First-principles data

## tetragonal silver tetraiodomercurate
WC results
theoretical E_gap: 1.13 eV
measured: Ag2HgI4 (I-4): band gap = 2.45 eV (nanostructure, diffuse reflectance)

## trigonal Cs4RhPtF12 (P-3m1, no. 164)
PW91 results
theoretical E_gap: 0.00 eV

## 3C-silicon carbide (F-43m, no. 216), +1% (111) biaxial strain
rSCAN results
theoretical E_gap: 1.68 eV
measured: unstrained SiC (3C, F-43m): band gap = 2.39 eV (298 K)

## tetragonal Sr2TiTaO6 (P4/mmm, no. 123), uniaxially strained by +3% along [100]
PW91 results
theoretical E_gap: 0.00 eV

## GaB2Sb3 (P3m1)
RPBE results
theoretical E_gap: 0.00 eV

## hexagonal MoSSe (P-6m2, no. 187)
LDA results
theoretical E_gap: 0.67 eV
measured: MoSSe (P3m1): band gap = 1.96 eV (film, 1 layer, 13 K, scanning tunnelling spectroscopy)

## orthorhombic ZrSi (zirconium monosilicide) (Pnma, no. 62), constrained to the TiSi lattice
PBEsol results
theoretical E_gap: 0.00 eV
measured: unstrained ZrSi (B27, Pnma): band gap = 0 eV (metallic, no gap)

## Li2TaNbO6 (R-3)
HSE06@PBE results
theoretical E_gap: 4.73 eV